Simulation summary

* B1 ZnO, -1% [111] uniaxial strain: DFT-r2SCAN (remark: without LO-TO splitting) ω_max(Γ) 246 cm-1 [experimental value: ZnO (P63mc): highest zone-centre phonon = 552 cm⁻¹ (the silent B1 mode, at 10 K, by inelastic neutron scattering, on a single crystal)]
* MgGeAs2 (No. 33): DFT-PBEsol (remark: without LO-TO splitting) ω_max(Γ) 289 cm-1
* Cs2Te5 (No. 12): DFT-r2SCAN (remark: without LO-TO splitting) ω_max(Γ) 172 cm-1
* HfAu2 (No. 139): DFT-r2SCAN (remark: without LO-TO splitting) ω_max(Γ) 145 cm-1
* CoIr3Sb4Te4 (No. 146): PET-OMat-S (machine-learned potential) (remark: without LO-TO splitting) ω_max(Γ) 230 cm-1
* VMo2AlN4 (P3m1): DFT-PBEsol (remark: without LO-TO splitting) ω_max(Γ) 790 cm-1
* CaLaCoCu (No. 38), constrained to the CaLaIrCu lattice: DFT-r2SCAN (remark: without LO-TO splitting) ω_max(Γ) 175 cm-1
* PdSnS2 (No. 166): PET-OMAD-S (machine-learned potential) (remark: without LO-TO splitting) ω_max(Γ) 260 cm-1